{"compound": "wurtzite InP", "space_group": "P63mc", "method": "PBE0@PBE", "theoretical smallest direct gap [eV]": 1.765, "experiment": "InP (P63mc): band gap 1.42 eV (nanostructure, 300 K, photoluminescence)"}
{"compound": "Nb2SiC", "space_group": "P4/mmm", "system": "-1% biaxial strain in the (001) plane", "method": "MACE-MPA-0 (machine-learned potential)", "energy relative to the unstrained cell [meV/atom]": 4.769, "mean in-plane stress, positive in tension [GPa]": -5.625}
{"compound": "NbW3Se8", "space_group": "Pmm2", "method": "GFN1-xTB (tight binding)", "density of states within about 0.4 eV of the Fermi level [states/eV per atom]": 0.304}
{"compound": "hexagonal TaNbSe₂Te₂", "space_group": "#187", "method": "r²SCAN", "density of states within about 0.2 eV of the Fermi level [states/eV per atom]": 0.981}
{"compound": "tetragonal CdMgO₂", "space_group": "#129", "method": "GW (G0W0@PBEsol)", "theoretical band gap [eV]": 1.6}
{"compound": "rhombohedral Sb₃As", "space_group": "#166", "system": "+3% biaxial strain in (0001), no Poisson relaxation", "method": "PBE", "mean distance to the nearest neighbour [Å]": 2.784, "shortest distance from As to its first shell of neighbours [Å]": 2.784, "longest distance from As to its first shell of neighbours [Å]": 2.784}
{"compound": "monoclinic Sn₈Cu₃Au₅", "space_group": "#10", "system": "under uniaxial strain of +1% in the [001] direction", "method": "PBEsol", "longest distance from Au to its first shell of neighbours [Å]": 2.907, "mean transverse strain [%]": -0.283}
{"compound": "CsCl-type CoSi", "system": "(111) in-plane biaxial strain of +3.6%", "method": "r²SCAN", "volume [Å³/atom]": 11}
{"compound": "BiSbSTe₂", "system": "two-dimensional crystal", "method": "PBE", "remark": "without LO-TO splitting", "highest zone-center phonon frequency [cm-1]": 227}
{"compound": "rhombohedral ZrHf₂N₂", "space_group": "#160", "method": "RPBE", "remark": "doubtful: it includes the strain energy of another functional's geometry", "formation energy [eV/atom]": -1.3}
{"compound": "bütschliite CaK₂C₂O₆", "system": "+4.5% axial strain along [1-100] at fixed cross-section", "method": "PBEsol+D3", "mean electron effective mass [m_e]": 1.02}
{"compound": "trigonal NiPtRu₂", "space_group": "#156", "method": "PBE", "lowest optical phonon at the zone centre (negative if imaginary) [cm⁻¹]": 70.63}
{"compound": "clausthalite (PbSe)", "system": "(001) in-plane biaxial strain of +1%", "method": "PBE+rVV10L", "theoretical smallest direct gap [eV]": 0.376, "experiment": "unstrained PbSe (rocksalt, Fm-3m): smallest direct gap 0.29 eV (300 K)"}
{"compound": "rhombohedral Al₂Li₃", "space_group": "#166", "method": "PET-MAD-S 1.6 (machine-learned potential)", "volume [Å³/atom]": 16}
{"compound": "YInTaNbO8", "space_group": "P2", "method": "PBEsol", "hole mass (harmonic mean over directions) [m_e]": 1.844}
{"compound": "rock-salt TlBr", "space_group": "#225", "system": "under uniaxial strain of -1.2% in the [001] direction", "method": "PET-OMAD-S (machine-learned potential)", "energy relative to the unstrained cell [meV/atom]": 0.770, "uniaxial stress, positive in tension [GPa]": -0.608}